Calculations on the neutral point defect V_Pd in Ni9PdPt2 (P4/mmm) (48-atom supercell) with PBEsol yield a D(E) averaged from about 0.4 eV below to about 0.4 eV above EF of 1.505 states/eV per atom, a spin polarization P close to the Fermi level of -55.58 %, a net spin magnetic moment per cell of 28.37 μB and a highest spin magnetic moment among all atomic sites of 0.745 μB.
With PBEsol, we obtain for Pb2AlLa (P-3m1) a mean atomic volume of 29.2 Å³/atom.
With rMS-RPBEl, we obtain for Sc5Bi3S (P63/mcm) an enthalpy of formation of -0.97 eV per atom.
Calculations on Te substituting for Se (site 4 of 7) in Ta2Mo2SSe7 (Pm) (1 in 14) with r2SCAN+D3(BJ) yield a D(E) averaged from about 0.4 eV below to about 0.4 eV above EF of 0.490 states/eV per atom.
With PBEsol, we obtain for a slab model of the (11-20) surface of CrLaAs2 (thickness ≈ 8 Å, indices referred to the ordered cell, Y substituted for the outermost La) a magnetization M of 0.81 Bohr magnetons per atom.
With r2SCAN+D3(BJ), we obtain for BiSbOS2 (Cm) a calculated bandgap energy of 1.55 eV.
With r2SCAN, we obtain for the neutral point defect He_i in Fr2Se3 (Cc) (Se-rich case, periodic cell with 30 atoms) a defect formation enthalpy ΔHf of 0.25 eV.
With PET-OMAD-S (machine-learned potential), we obtain for SbP3S6 (Pmc21) (remark: doubtful: it includes the strain energy of another functional's geometry) a mixing enthalpy with respect to Pnma Sb2S3 and Pnma P2S3 of 29.13 meV atom⁻¹.
With PET-OMAD-S (machine-learned potential), we obtain for the point defect Sb_Si in ordered Si0.5Ge0.5 (P4122) (site fraction 1/32) an energy of substitution of 0.71 eV.
With PBEsol+DMFT, we obtain for a CuNi4(110) slab (I4/m) (7.8 Å thick) a largest long-lived d-shell local moment in the paramagnetic state of 0.710 μB, a maximum equal-time d-shell moment of 1.028 μB and a quasiparticle mass renormalization of 2.986.
Calculations on a neutral Rh vacancy (6-fold site) in Ba3Rh7B2 (C2/m) (36-atom cell) with HISS yield a D(E) averaged from about 0.4 eV below to about 0.4 eV above EF of 0.415 states/eV per atom.
Calculations on CuInAl (Ima2) with MS1 yield a reflectance at 589 nm of 79.66 %, a RI at 589 nm of 2.683, an imaginary refractive index (589 nm) of 6.261, a RI at 193 nm of 0.466 and an imaginary refractive index (193 nm) of 2.066.
Calculations on Mg3Y3Cu2Ga (P31m) with PBEsol yield a D(E) averaged from about 0.4 eV below to about 0.4 eV above EF of 0.728 states/eV per atom.
With r2SCAN, we obtain for a Ga2Pt2Ca(100) slab (P4/nmm) (8.2 Å thick) a surface energy per unit area of 1.16 J m-2.
Calculations on a MoNb3CN2(100) slab (Immm) (8.7 Å thick) with HISS yield a calculated bandgap energy of 0.00 eV.
With r2SCAN, we obtain for Ti3Ni4Zn (C2/m) a mean atomic volume of 12.9 Å³/atom.
With r2SCAN, we obtain for BiAgPb (Cmc21) a D(E) averaged from about 0.4 eV below to about 0.4 eV above EF of 0.301 states/eV per atom.
Calculations on Al2Cu2ZnTe6 (P1) with PET-OMat-S (machine-learned potential) yield an enthalpy of formation of -0.28 eV per atom.
With HSE06, we obtain for the point defect Cd_Ag in 3R-AlAgO2 (site fraction 1/7) a calculated largest energy gap near the Fermi level of 1.820 eV and a calculated highest occupied to lowest unoccupied eigenvalue gap of 0.000 eV. When undoped AlAgO2 (3-layer polytype, R-3m) is measured, the band gap is 3.2 eV (powder, diffuse reflectance).
Calculations on the point defect As_Ir in pyrite-type IrO2 (site fraction 1/16) with PBEsol yield an energy of substitution of -0.25 eV.
With MACE-MPA-0 (machine-learned potential), we obtain for a Ni5Sc4Sr(110) slab (P4/mmm) (9.0 Å thick) a surface energy per unit area of 0.86 J m-2.
With HSE06, we obtain for HgSrO2 (R-3m) a calculated bandgap energy of 3.84 eV.
Calculations on the neutral point defect Vac_F (site 3 of 5) in VLi3OF5 (P1) (30-atom supercell) with DD-RSH-CAM yield a calculated highest occupied to lowest unoccupied eigenvalue gap of 4.519 eV, a net spin magnetic moment per cell of 4 μB and a highest spin magnetic moment among all atomic sites of 1.528 μB.
Calculations on the neutral point defect V_Nb in NbSeBr3 (P2/c) (40-atom supercell) with HSE06+SOC yield a calculated largest energy gap near the Fermi level of 1.095 eV, a calculated highest occupied to lowest unoccupied eigenvalue gap of 1.095 eV, a net spin magnetic moment per cell of 0.994 μB, a highest spin magnetic moment among all atomic sites of 0.406 μB and a maximum on-site orbital magnetic moment (absolute value) of 0.004 μB.